Crystal & Space group & System & observed & Functional & Remark & Calculated Eg [eV] \\
\hline
Cs2RaO2 & R-3m & - & - & HSE & - & 2.06 \\
Mg6Cd6Sn12BiP23 & P1 & - & - & HSEsol & - & 1.48 \\
PbHg6Al8Te20 & P1 & - & - & HSE & - & 0.94 \\
Na3GaSiO5 & Pna21 & - & - & HSE & - & 4.86 \\
RhPd4HgCd4 & R3m & - & - & HSE06+D3 & - & 0.00 \\
MgZrN2 & Fd-3m & - & - & r²SCAN & - & 1.12 \\
wurtzite AlP & P63mc & - & AlP (F-43m): band gap = 2.45 eV (300 K, indirect absorption edge) & HSE & - & 2.67 \\
La6SnTe7 & R3 & - & - & HSE & - & 0.70 \\
RbSr4GdAg6(AsO4)6 & P-1 & - & - & r²SCAN & - & 1.98 \\
Y8AlSi2O16(AsO4) & P1 & - & - & r²SCAN & - & 4.55 \\
Cs7InAs8S16 & P1 & - & - & HSE & - & 2.25 \\
In13Ge2B2As15S64 & P1 & - & - & HSE & - & 2.77 \\
post-aragonite SrCO3 & Pmmn & - & - & r²SCAN+rVV10 & - & 5.26 \\
CdZnSn2O6 & P-1 & - & - & HSEsol & - & 3.11 \\
RbDySe2 & R-3m & - & - & HSE & 4f levels left out & 2.70 \\
Ca4ZnO5 & I4 & - & - & HSE & - & 4.87 \\
ordered Mg0.2Zn0.8Te & P3m1 & - & - & r²SCAN+rVV10 & - & 1.83 \\
B3ON2F & P21 & - & - & DD-r²SCANH & - & 8.23 \\
half-Heusler TaIrGe & - & - & band gap = 1.64 eV (cubic half-Heusler (LiAlSi-type), ceramic, 300 K, UV-vis diffuse reflectance) & HSE & - & 1.62 \\
Ca4LaPd15 & P4/mmm & - & - & r²SCAN & - & 0.00 \\
KLiSn2O2F6 & Pnma & - & - & HSE & - & 4.86 \\
CdZn3In4Ge4N12 & P1 & - & - & DD-r²SCANH with spin-orbit coupling & - & 2.17 \\
CaTe2O7 & Imma & - & - & r²SCAN & - & 1.79 \\
Sr3Mg2As2Se2 & R-3m & start: r²SCAN & - & GW (G₀W₀@r²SCAN) & - & 2.76 \\